DFT results

* (10$\bar{1}$4) ScInTe$_2$ surface (space group R$\bar{3}$m): r²SCAN+rVV10 work function 3.57 eV
* β-AgVO$_3$ (space group Cm): evGW0 computed band gap 3.19 eV
* NiIn$_2$ (space group I4/mmm): DFT-r2SCAN computed band gap 0.00 eV
* MgCdZn$_2$S$_4$ (space group I$\bar{4}$2m): DFT-r2SCAN formation energy -1.09 eV/atom
* ZrOsP (space group Pnma): DFT-r2SCAN bulk modulus 241 GPa
* Cd$_4$ZnS$_5$ (space group R3m), Bi on the S site: the study of a defect (r²SCAN, along one configuration coordinate) width of the defect's emission band at half its height, at 300 K 0.35 eV, defect's Huang-Rhys factor 16.2
* Zr5Pb3Sn (space group P63/mcm): DFT-r2SCAN shear modulus 63 GPa, Young's modulus 156 GPa
* tetragonal Mg$_2$TiO$_4$: DFT-HSE06 net magnetic moment 0.00 μB/atom
* Ti2MnFe3 (space group P63/mmc): DFT-r2SCAN density 6.52 g/cm³, energy above competing phases 18 meV/atom, cohesive energy 4.61 eV/atom, states at Fermi level 0.47 per eV per atom
* IrAsSe (space group P2$_1$3): DFT-r2SCAN bulk modulus 168 GPa
* TaNb$_6$In (space group R$\bar{3}$m): DFT-r2SCAN formation energy 0.00 eV/atom
* Pd13Sn2 (space group P-1): DFT-r2SCAN density 11.58 g/cm³, energy above competing phases -5 meV/atom, cohesive energy 4.27 eV/atom, states at Fermi level 0.76 per eV per atom
* Si$_2$Te (space group Pmmn): DFT-r2SCAN volume 26.2 Å³/atom
* Y$_4$Se$_5$S (space group C2/m): r²SCAN+rVV10 bulk modulus 46 GPa
* Y$_2$GeO$_5$ (space group C2/c): DFT-r2SCAN formation energy -3.18 eV/atom
* Sc11Mg9Ni4 (space group Cmmm): r²SCAN+rVV10 (remark: the magnetic order is undecided) net magnetic moment 0.00 μB/atom
* Ni2SiO4 (space group Fd-3m), neutral O vacancy, O-rich: r²SCAN+U formation energy 5.82 eV
* BaZn(BO$_3$)F (space group P$\bar{6}$): DD-RSH-CAM computed band gap by DD-RSH-CAM 7.78 eV; vs lab value: optical gap = 5.56 eV (UV cut-off)
* K3GdBr3Cl3 (space group P21): r²SCAN+rVV10 shear modulus 7 GPa, Young's modulus 19 GPa
* HgCdTe$_2$ (space group P$\bar{4}$m2): DFT-r2SCAN electronic permittivity by r2SCAN 10.74
* CuHg$_2$AlS$_4$ (space group I$\bar{4}$): derived from HSE06, and from the study of doping limits (r²SCAN+rVV10, against HSE06's band edges) span between the two doping limits 0.88 eV
* Hf3Sb (space group I-4): r²SCAN+rVV10 net magnetic moment 0.00 μB/atom
* (10$\bar{1}$1) Tl$_3$Te$_2$ surface (space group P$\bar{3}$m1): DFT-r2SCAN work function 3.97 eV
* zeta-Fe2N-type W$_2$C, interstitial Ne: DFT-PBEsol binding energy of one added Ne atom -7.53 eV, volume that one added Ne atom takes up 10.6 Å³, change of the cell's net moment with one Ne atom added 0.00 μB